Simulation summary

Q: What does DFT-PBEsol give for Heusler ScCu2In (Fm-3m)?
A: The compression modulus is 115 GPa.

Q: What does DFT-PBEsol give for TiRu (Pm-3m) (on the lattice of HfRu)?
A: The compression modulus is 110 GPa.

As measured, unstrained AlH3 (R-3c) has a bulk modulus of 47.9 GPa (298 K, DAC XRD compression).
Q: What does DFT-PBEsol give for alpha-AlH3 (+1.5% (0001) biaxial strain)?
A: The compression modulus is 32 GPa.

Task: estimate the DFT-r2SCAN result for CHfN2Zr2 (P-3m1, No. 164).
Answer: compression modulus 248 GPa

Q: What does DFT-PBEsol give for PtPb (P63/mmc)?
A: The compression modulus is 112 GPa.

Task: estimate the DFT-PBEsol result for CaScSiH (P-6m2).
Answer: compression modulus 59 GPa

Q: What does DFT-PBEsol give for TiNbC2 (I41/amd)?
A: The compression modulus is 297 GPa.

Q: What does DFT (LDA) give for H3IK4 (Pm-3m, No. 221)?
A: The compression modulus is 16 GPa.

Task: estimate the DFT-PBEsol result for the titanium cadmium nitride Ti3CdN (Pm-3m, No. 221).
Answer: compression modulus 170 GPa

Q: What does PET-OMat-S+D3(BJ) (machine-learned potential) give for LiBGeSe4 (I-4)?
A: The compression modulus is 36 GPa.

Q: What does DFT-r2SCAN give for antiperovskite Ca3GeN?
A: The compression modulus is 61 GPa.

Q: What does MACE-MPA-0 (machine-learned potential) give for GeNNaO (R3m, No. 160)?
A: The compression modulus is 20 GPa.

Task: estimate the DFT-PBEsol result for the sodium tantalum nitride NaTaN2 (R-3m, No. 166) (-2.4% (11-20) biaxial strain).
Answer: compression modulus 170 GPa

Task: estimate the DFT-PBEsol result for CsCl-type InPd.
Answer: compression modulus 138 GPa

When MoB2 (P6/mmm) is measured, the bulk modulus is 317 GPa (powder, synchrotron XRD in a diamond anvil cell to 32.1 GPa).
Q: What does DFT-PBEsol give for alpha-MoB2 (P6/mmm)?
A: The compression modulus is 321 GPa.

As measured, CZr (Fm-3m) has a bulk modulus of 220 GPa (single crystal, 298 K).
Task: estimate the DFT-PBEsol result for rock-salt CZr (Fm-3m, No. 225).
Answer: compression modulus 237 GPa

Q: What does DFT-PBEsol give for AlCu intermetallic (R-3m, No. 166)?
A: The compression modulus is 120 GPa.

Q: What does SevenNet-0 (machine-learned potential) give for RuCoNiAl3 (P4mm)?
A: The compression modulus is 202 GPa.

When CaSe (Fm-3m) is measured, the bulk modulus is 51 GPa (equation of state).
Q: What does DFT-PBEsol give for rock-salt CaSe (Fm-3m)?
A: The compression modulus is 52 GPa.

Experiment gives Rh (Fm-3m) a bulk modulus of 267 GPa (fcc, 300 K).
Task: estimate the DFT-PBEsol result for Rh.
Answer: compression modulus 297 GPa

Q: What does PET-OMAD-S (machine-learned potential) give for the cadmium magnesium sulfide CdMgS2 (P3m1, No. 156)?
A: The compression modulus is 57 GPa.

Task: estimate the DFT-PBEsol result for HfRh3 intermetallic (Pm-3m, No. 221).
Answer: compression modulus 249 GPa

Q: What does DFT-PBE give for Mo3Ag intermetallic (Pm-3m, No. 221)?
A: The compression modulus is 223 GPa.

Task: estimate the DFT-PBEsol result for N4NbSi3 (Pm-3m, No. 221).
Answer: compression modulus 206 GPa

Q: What does DFT-PBEsol give for the cesium potassium fluoride CsK3F4 (Pm-3m, No. 221)?
A: The compression modulus is 30 GPa.

Task: estimate the DFT-PBEsol result for antifluorite Li2Se (under an applied pressure of 3 GPa).
Answer: compression modulus 47 GPa

Task: estimate the DFT-PBEsol result for the scandium lead carbide Sc3PbC (Pm-3m, No. 221).
Answer: compression modulus 105 GPa

Experimentally, unstrained ZnTe (F-43m) has a bulk modulus of 51 GPa.
Q: What does DFT-PBEsol give for the zinc telluride ZnTe (+0.5% (111) biaxial strain)?
A: The compression modulus is 50 GPa.

Experimentally, H2Zr (I4/mmm) has a bulk modulus of 125 GPa.
Task: estimate the PET-OMAD-S (machine-learned potential) result for ε-H2Zr (I4/mmm, No. 139).
Answer: compression modulus 128 GPa

Measurements on ClRb (Fm-3m) at ambient pressure find a bulk modulus of 18.7 GPa (4.2 K).
Task: estimate the DFT-PBEsol result for rock-salt ClRb (under an applied pressure of 1 GPa).
Answer: compression modulus 22 GPa

In the lab, KH (Fm-3m) shows a bulk modulus of 15.6 GPa (powder, high-pressure X-ray diffraction).
Q: What does PET-OMAD-S (machine-learned potential) give for KH (Fm-3m)?
A: The compression modulus is 14 GPa.

Q: What does DFT-PBEsol give for alpha-BeO4S (-1.2% (001) biaxial strain)?
A: The compression modulus is 34 GPa.